Calculated properties

zircon-type europium(III) vanadate
functional: revPBE
lattice constant a: 7.416 Å
lattice constant c: 6.456 Å
lab value: a = 7.19, c = 6.33 Å (ZrSiO4 type)

orthorhombic strontium dihydride
functional: r2SCAN0
lattice constant a: 6.340 Å
lattice constant b: 3.839 Å
lattice constant c: 7.291 Å
lab value: a = 6.361, b = 3.857, c = 7.303 Å (293 K, diffraction, on the paper's own axes)

TmAu3 (space group Pmmn)
functional: rVV10
lattice constant a: 5.053 Å
lattice constant b: 6.188 Å
lattice constant c: 5.175 Å
lab value: a = 5.068, b = 6.03, c = 4.93 Å (diffraction, on the paper's own axes)

diphosphorus pentaselenide (P2Se5) (space group P2_1/c)
functional: RPBE
remark: it relaxed far from the starting structure
lattice constant a: 8.129 Å
lattice constant b: 26.357 Å
lattice constant c: 7.591 Å
cell angle β: 115.94 degrees